Computed values

Crystal & Space group & Case & Method & Remark & Result & lab value \\
\hline
MgSr & Pm-3m & under 1 GPa & DFT (PBE) & - & unit cell dimension a 4.120 Å; crystallographic density Dx 2.657 g/cm³; avg. NN distance rNN 3.568 Å; shortest center-to-vertex distance in the Sr coordination polyhedron 3.568 Å; largest Sr–ligand distance in the first coordination shell 3.568 Å; volumetric strain -4.511 % & - \\
HgCd2S3 & P63mc & on the lattice of HgZn2S3 & DFT (PBE) & - & avg. NN distance rNN 2.430 Å; Cd-site bond length averaged over the 4 nearest neighbours 2.430 Å & - \\
MoS₂SnTe₂ & Imm2 & - & DFT (PBEsol) & - & density of states N(E) averaged over approximately EF ± 0.4 eV 0.520 states/eV per atom & - \\
C15 CaPd₂ & Fd-3m & - & DFT-LDA & - & density of states N(E) averaged over approximately EF ± 0.2 eV 0.569 states/eV per atom & - \\
YLuAl2O6 & I-42m & on the lattice of LaLuAl2O6 & HSEsol & - & calculated Eg^dir 5.246 eV & - \\
MoP & P6₃/mmc & +1.5% (10-10) biaxial strain & r2SCAN meta-GGA & - & density of states N(E) averaged over approximately EF ± 0.2 eV 0.406 states/eV per atom & - \\
InAlPAs & P3m1 & +4.5% uniaxial strain along [11-20], other dimensions held & rSCAN & - & calculated energy gap 0.80 eV & - \\
ordered HfS₀.₅Se₀.₇₅Te₀.₇₅ & P3m1 & using the Ti₄S₂Se₃Te₃ cell parameters & r2SCAN+rVV10 & - & calculated energy gap 0.00 eV & - \\
Ag5CuSn2 & Pmm2 & -1.5% uniaxial strain along [100] & PW91 & - & density of states N(E) averaged over approximately EF ± 0.2 eV 0.282 states/eV per atom & - \\
K2NiF4-type O₄RuSr₂ & - & +1.6% (001) biaxial strain & MACE-MPA-0 (machine-learned potential) & - & mean atomic volume 14.3 Å³/atom & unstrained O4RuSr2 (I4/mmm): volume = 13.60 Å³/atom (diffraction) \\
ordered W₀.₅Mo₀.₅S₂ & - & isolated sheet, biaxially strained in plane by -1% & GFN1-xTB (tight binding) & - & strain-induced change in total energy 2.346 meV atom⁻¹; mean normal membrane stress (tension positive) -1.276 N/m & - \\
As₂Ga₃P & Imm2 & - & GFN1-xTB (tight binding) & - & Debye temperature from elastic constants 306.4 K & - \\
PtSe2 & - & sheet & HSE06 hybrid DFT & - & calculated energy gap 1.99 eV & - \\
Nb₂O₈VW & Cmm2 & - & DFT (PBEsol) & not the ground state & mean atomic volume 11.1 Å³/atom & - \\
LaSb₂ & Cmcm & - & DFT (PBEsol) & - & calculated energy gap 0.00 eV & LaSb2 (Cmce): band gap = 0 eV (a metal, no gap) \\
FeMnNiPt & P2/m & - & SevenNet-0 (machine-learned potential) & not the ground state & lowest optical phonon frequency at Γ (imaginary shown as negative) -39.91 1/cm & - \\
HfIr₂ & Fd-3m & - & DFT (PBEsol) & - & Poisson's ratio (Voigt–Reuss–Hill average) 0.286; longitudinal sound velocity vl (polycrystalline) 4.956 km s⁻¹; transverse wave speed cT in a polycrystalline solid 2.714 km s⁻¹; Debye temperature from elastic constants 355.0 K & - \\
Ge₃Si₇VW₄ & Cm & - & DFT (PBEsol) & - & shortest center-to-vertex distance in the W coordination polyhedron 2.575 Å; largest W–ligand distance in the first coordination shell 2.757 Å & - \\
ordered W₀.₅Mo₀.₅O₃ & P4/nmm & -0.5% (001) biaxial strain & r2SCAN meta-GGA & - & εzz (z normal to the (001) plane) 0.552 % & - \\
SeTeW & - & isolated sheet, biaxially strained in plane by +4.8% & DFT (PBEsol) & doubtful & VBM depth below vacuum 5.29 eV & - \\
As₂B₂InP & P3m1 & - & MACE-MPA-0 (machine-learned potential) & - & lowest optical phonon frequency at Γ (imaginary shown as negative) 56.49 1/cm & - \\
ordered In₀.₅Ga₀.₅AlO₃ & R3 & - & DFT (PBE) & - & calculated energy gap 2.87 eV & - \\
AlNbSe₂Te₂ & - & isolated sheet & HSEsol & doubtful: this k-mesh is coarse for a metal & work function Φ 5.25 eV & - \\
ordered MoSe₁.₇₅Te₀.₂₅ & Cm & -1% [001] uniaxial strain & GFN1-xTB (tight binding) & - & reciprocal of the direction-averaged inverse hole effective mass 2.491 m₀ & - \\